{"formula": "HfO2", "sg": "C2/m", "case": "(100) surface plane, 7.7 Å thick film", "observed": "bulk HfO2 (monoclinic, P21/c): smallest direct gap = 5.61 eV (powder, 300 K, diffuse reflectance)", "xc": "hybrid DFT (HSE06)", "calculated smallest direct gap [eV]": 5.539}
{"formula": "Ir8Rh2Co", "sg": "C2/m", "case": "(001) surface plane, 5.8 Å thick film", "xc": "DFT (r2SCAN)", "surface energy per unit area [J m-2]": 3.07}
{"formula": "SnTaO3", "sg": "C2", "case": "(100) surface, 5.2 Å film", "xc": "DFT-PBEsol", "surface energy per unit area [J m-2]": 0.65}
{"formula": "MoTe2", "sg": "P-6m2", "xc": "HISS", "effective mass of electrons [m_0]": 0.50}
{"formula": "MgPb4S4Se", "sg": "Imm2", "case": "(100) surface plane, 8.1 Å thick film", "xc": "DFT-PBEsol", "ionization energy [eV]": 4.54}
{"formula": "Ca2SF2", "case": "film, in (11-20) orientation,, slab thickness of about 10 Å, surface indexed in the ordered cell", "xc": "hybrid DFT (HSE06)", "ionization energy [eV]": 5.23}
{"formula": "FeIn2Se4", "sg": "I-42m", "case": "(101) surface plane, 15.4 Å thick film", "xc": "DFT-PBEsol", "workfunction [eV]": 4.88}
{"formula": "CsRbH2BrCl3", "sg": "C2", "xc": "hybrid DFT (HSE06)", "incompressibility [GPa]": 10}
{"formula": "marcasite-type RuN2", "xc": "optPBE-vdW", "enthalpy of formation [eV per atom]": 0.24}
{"formula": "YRh3Sn2", "sg": "P6mm", "case": "neutral antisite rhodium on the tin sublattice, 36-atom host supercell, chemical potentials taken from the elemental phases", "xc": "DFT (r2SCAN)", "formation energy E_f [eV]": 2.18}
{"formula": "rhombohedral BiFeO3", "sg": "R3c", "case": "Zn substituting for Bi, 1 in 6", "xc": "HSE12", "calculated width of the largest electronic gap close to E_F [eV]": 2.707, "calculated energy of the lowest unoccupied state relative to the highest occupied state [eV]": 0.537, "M_tot per cell [μ_B]": 1, "maximum site-projected spin moment [μ_B]": 4.170}
{"formula": "Sc3In3Ga2N8", "sg": "C2/m", "xc": "DFT (r2SCAN)", "cell parameter a [angstrom]": 9.959, "unit-cell edge length b [angstrom]": 4.550, "c [angstrom]": 9.035}
{"formula": "Sn2Ge3SeTe4", "sg": "Cm", "case": "neutral tellurium vacancy (site 2 of 4), supercell of 30 atoms", "xc": "hybrid DFT (HSE06)", "calculated width of the largest electronic gap close to E_F [eV]": 0.221, "calculated energy of the lowest unoccupied state relative to the highest occupied state [eV]": 0.221}
{"formula": "ZrNbW4", "sg": "F-43m", "case": "hafnium-on-tungsten substitution, 1 in every 16 substituted", "xc": "OFR2", "remark": "doubtful: it includes the strain energy of another functional's geometry", "substitutional energy [eV]": 0.26}
{"formula": "CsFeMo2O8", "sg": "P-3m1", "xc": "DFT-PBEsol", "remark": "not the ground state", "maximum site-projected spin moment [μ_B]": 3.888}
{"formula": "NbMo2S5Se", "sg": "Cm", "case": "two-dimensional (2D) nanosheet, 2 layers thick", "xc": "DFT (LDA)", "calculated band-gap energy [eV]": 0.00}